{"formula": "Pb2HgSSe2", "sg": "Imm2", "xc": "DFT-LDA", "remark": "without LO-TO splitting", "highest Γ-point phonon frequency [cm-1]": 178}
{"formula": "TaPt", "sg": "P4/mmm", "xc": "WC", "remark": "without LO-TO splitting", "highest Γ-point phonon frequency [cm-1]": 163}
{"formula": "BaYPd2Ga2", "sg": "P-3m1", "xc": "HSE06 hybrid DFT", "remark": "without LO-TO splitting", "highest Γ-point phonon frequency [cm-1]": 189}
{"formula": "AgCuSn2", "sg": "P4/mmm", "xc": "PET-MAD-S 1.6 (machine-learned potential)", "remark": "without LO-TO splitting", "highest Γ-point phonon frequency [cm-1]": 118}
{"formula": "Ag2TlPBr6", "sg": "R-3", "xc": "DFT (PBEsol)", "remark": "without LO-TO splitting", "highest Γ-point phonon frequency [cm-1]": 237}
{"formula": "silver nitrate (AgNO3)", "sg": "R3c", "xc": "DFT (PBEsol)", "remark": "without LO-TO splitting", "highest Γ-point phonon frequency [cm-1]": 1308}
{"formula": "Ca2O2Cl3", "sg": "C2/m", "case": "uniaxial [100] strain of -2%", "xc": "DFT (PBEsol)", "remark": "without LO-TO splitting", "highest Γ-point phonon frequency [cm-1]": 1143}
{"formula": "YAu2Si2", "sg": "I4/mmm", "case": "[110]–[001] shear strain: +2.25%", "xc": "HSE06 hybrid DFT", "remark": "without LO-TO splitting", "highest Γ-point phonon frequency [cm-1]": 497}
{"formula": "ordered Zr0.5Ti1.5N", "sg": "Imma", "xc": "MACE-MPA-0 (machine-learned potential)", "remark": "without LO-TO splitting", "highest Γ-point phonon frequency [cm-1]": 593}
{"formula": "CuYTe2", "sg": "I-42d", "case": "on the lattice of CuInTe2", "xc": "PET-MAD-S 1.6 (machine-learned potential)", "remark": "without LO-TO splitting", "highest Γ-point phonon frequency [cm-1]": 204}
{"formula": "BaOCl", "sg": "C2/m", "xc": "r2SCAN+D3(BJ)", "remark": "without LO-TO splitting", "highest Γ-point phonon frequency [cm-1]": 831}
{"formula": "CsTlK2I4", "sg": "P2/m", "xc": "r2SCAN meta-GGA", "remark": "without LO-TO splitting", "highest Γ-point phonon frequency [cm-1]": 117}
{"formula": "ordered Zn0.25Cd0.75S0.25Se0.5Te0.25", "sg": "Cm", "xc": "HSE06 hybrid DFT", "remark": "without LO-TO splitting", "highest Γ-point phonon frequency [cm-1]": 263}
{"formula": "Ca2SnSe2S", "sg": "Imm2", "xc": "DFT-LDA", "remark": "without LO-TO splitting", "highest Γ-point phonon frequency [cm-1]": 226}
{"formula": "InAl3N3P", "sg": "Amm2", "xc": "r2SCAN meta-GGA", "remark": "without LO-TO splitting", "highest Γ-point phonon frequency [cm-1]": 572}
{"formula": "Na2CuPS4", "sg": "I-4", "case": "lattice fixed to that of Ag2CuPS4", "xc": "DFT (PBEsol)", "remark": "without LO-TO splitting", "highest Γ-point phonon frequency [cm-1]": 557}
{"formula": "Au2Cu2SnIn", "sg": "I4mm", "xc": "DFT (PBEsol)", "remark": "without LO-TO splitting", "highest Γ-point phonon frequency [cm-1]": 181}
{"formula": "HfCuNi", "sg": "I4mm", "xc": "PET-OMat-S (machine-learned potential)", "remark": "without LO-TO splitting", "highest Γ-point phonon frequency [cm-1]": 208}
{"formula": "RuIrPbO6", "sg": "P312", "case": "under 8 GPa", "xc": "DFT (PBEsol)", "remark": "without LO-TO splitting", "highest Γ-point phonon frequency [cm-1]": 621}
{"formula": "Cu3SbS4", "sg": "P-43m", "xc": "HSE06 hybrid DFT", "remark": "without LO-TO splitting", "highest Γ-point phonon frequency [cm-1]": 335, "expt.": "Cu3SbS4 (I-42m): highest zone-centre phonon 340 cm⁻¹ (nanostructure, micro-Raman)"}
{"formula": "YNiSi", "sg": "P4/nmm", "xc": "r2SCAN meta-GGA", "remark": "without LO-TO splitting", "highest Γ-point phonon frequency [cm-1]": 328}
{"formula": "AgSbF6", "sg": "R-3", "case": "at 12 GPa", "xc": "HSE06 hybrid DFT", "remark": "without LO-TO splitting", "highest Γ-point phonon frequency [cm-1]": 689}
{"formula": "SrZnP", "sg": "C2/m", "xc": "HSE06 hybrid DFT", "remark": "without LO-TO splitting", "highest Γ-point phonon frequency [cm-1]": 256}
{"formula": "Ni2Ag2Zn", "sg": "I4/mmm", "xc": "PET-OMat-S (machine-learned potential)", "remark": "without LO-TO splitting", "highest Γ-point phonon frequency [cm-1]": 234}
{"formula": "ordered Ga0.25Al0.75Sb0.25As0.75", "sg": "P3m1", "xc": "r2SCAN meta-GGA", "remark": "without LO-TO splitting", "highest Γ-point phonon frequency [cm-1]": 380}
{"formula": "ordered Ga0.8Al0.2P0.8Sb0.2", "sg": "Imm2", "case": "ε_biax = -3% in the (001) plane, all other strains zero", "xc": "GFN1-xTB (tight binding)", "remark": "without LO-TO splitting", "highest Γ-point phonon frequency [cm-1]": 472}
{"formula": "ordered In0.6Al0.4P0.2Sb0.8", "sg": "R3m", "xc": "DFT (PBEsol)", "remark": "without LO-TO splitting", "highest Γ-point phonon frequency [cm-1]": 409}
{"formula": "Cd2Ag3", "sg": "Immm", "xc": "DFT (PBEsol)", "remark": "without LO-TO splitting", "highest Γ-point phonon frequency [cm-1]": 151}
{"formula": "tellurium (Te)", "sg": "P3121", "xc": "PET-OMat-S (machine-learned potential)", "remark": "without LO-TO splitting", "highest Γ-point phonon frequency [cm-1]": 134, "expt.": "highest zone-centre phonon 141.1 cm⁻¹ (hexagonal (trigonal) tellurium, Raman)"}
{"formula": "Y3CoAl3Sn2", "sg": "P-62m", "xc": "MACE-MPA-0 (machine-learned potential)", "remark": "without LO-TO splitting", "highest Γ-point phonon frequency [cm-1]": 318}
{"formula": "ScNb2Mn3", "sg": "P4/mmm", "xc": "HSE06 hybrid DFT", "remark": "without LO-TO splitting", "highest Γ-point phonon frequency [cm-1]": 233}
{"formula": "RbLiZnF6", "sg": "P312", "xc": "r2SCAN meta-GGA", "remark": "without LO-TO splitting", "highest Γ-point phonon frequency [cm-1]": 489}